magnesium telluride [P42/mnm, #136] | SCAN | cell volume per atom: 35.0 Å³/atom [observed: MgTe (P63mc): volume = 32.42 Å³/atom (diffraction)]
ordered Zr0.5Hf0.5V2 [F-43m, #216] | PET-MAD-S 1.6 (machine-learned potential) | cell volume per atom: 16.6 Å³/atom
GaAu3 [Pm-3m, #221] | GGA-PBEsol | cell volume per atom: 16.7 Å³/atom
stannite copper cadmium tin sulphide [I-42m, #121], ε_[100] = +1.2%, uniaxial | r2SCAN meta-GGA | cell volume per atom: 21.2 Å³/atom
Y2La3Mg [P4/mmm, #123], ε_[110] = +1.5%, uniaxial | DFT-LDA | cell volume per atom: 31.7 Å³/atom
Zn2Cu3Mo [P4/mmm, #123] | PET-OMat-S (machine-learned potential) | cell volume per atom: 13.2 Å³/atom
C54 titanium disilicide [Fddd, #70], -1.2% isotropic strain within the (001) plane | GGA-PBEsol | cell volume per atom: 13.5 Å³/atom [observed: unstrained TiSi2 (Fddd): volume = 14.14 Å³/atom (diffraction)]
NbW2CN2 [Imm2, #44] | N12 | cell volume per atom: 10.9 Å³/atom
NbScB2 [Amm2, #38] | r2SCAN+D3(BJ) | cell volume per atom: 12.1 Å³/atom
AlBN2 [P3m1, #156], -1% isotropic strain within the (0001) plane | GGA-PBEsol | cell volume per atom: 8.1 Å³/atom
Sn3MgSSe3 [R3m] | GGA-PBEsol | cell volume per atom: 24.3 Å³/atom
Ni2PdIrGe2 [P4mm, #99] | DFT-LDA | cell volume per atom: 12.9 Å³/atom
osbornite (titanium(III) nitride), +2.4% isotropic strain within the (111) plane | r2SCAN meta-GGA | cell volume per atom: 9.8 Å³/atom [observed: unstrained TiN (Fm-3m): volume = 9.51 Å³/atom (diffraction)]
CuHg7 [Fmmm, #69] | GGA-PBEsol | cell volume per atom: 21.4 Å³/atom
TiNbVW [F-43m] | AM05 | cell volume per atom: 15.6 Å³/atom
PbZnCu2Se4 [I-42m, #121] | r2SCAN meta-GGA | cell volume per atom: 23.9 Å³/atom
PbSiAs2 [I-42d, #122] | AM05 | cell volume per atom: 24.3 Å³/atom
Li2Mg2SbBi [P4mm, #99] | SCAN | cell volume per atom: 24.7 Å³/atom
Nb3TiCN3 [Pm-3m, #221] | HSEsol | cell volume per atom: 10.2 Å³/atom
Na3KS4O10 [Pm, #6] | MACE-MPA-0 (machine-learned potential) (remark: doubtful: it relaxed to a cell whose proportions differ from the given one's by over 8%) | cell volume per atom: 16.7 Å³/atom
actinium sesquioxide [P-3m1, #164], at 16 GPa | PBEsol+SOC | cell volume per atom: 15.7 Å³/atom [observed: Ac2O3 (P-3m1) at ambient pressure: volume = 18.16 Å³/atom (diffraction)]
YCoAl2 [Cmcm], +1% uniaxial strain along [100] | PET-OMat-S (machine-learned potential) | cell volume per atom: 17.8 Å³/atom
Zn4Cd3S7 [R3m, #160] | PET-OMat-S (machine-learned potential) | cell volume per atom: 22.7 Å³/atom
MgB2SeS3 [Cm, #8] | DFT-LDA | cell volume per atom: 17.0 Å³/atom
ZrSi2 [Cmcm], +1.5% uniaxial strain along [100] | PET-OMat-S (machine-learned potential) | cell volume per atom: 16.9 Å³/atom [observed: unstrained ZrSi2 (Cmcm): volume = 16.71 Å³/atom (diffraction)]
LaPd2Au4 [I4/mmm] | GGA-PBEsol | cell volume per atom: 18.6 Å³/atom
Zr3S4Te2 [P-3m1, #164], -0.5% isotropic strain within the (0001) plane | rVV10 | cell volume per atom: 25.6 Å³/atom
Al3PSb2 [I-4m2, #119], +1% isotropic strain within the (110) plane | GGA-PBEsol | cell volume per atom: 26.3 Å³/atom
Pt4Mo [I4/m, #87] | r2SCAN meta-GGA | cell volume per atom: 15.2 Å³/atom
PtCdF6 [R-3, #148] | HSE06 hybrid DFT | cell volume per atom: 14.9 Å³/atom [observed: volume = 13.82 Å³/atom (diffraction)]
Ir3Co [P4/mmm, #123] | r2SCAN meta-GGA | cell volume per atom: 13.5 Å³/atom
InSc3Sr2O8 [Cm, #8], +2.25% isotropic strain within the (100) plane | SevenNet-0 (machine-learned potential) | cell volume per atom: 13.5 Å³/atom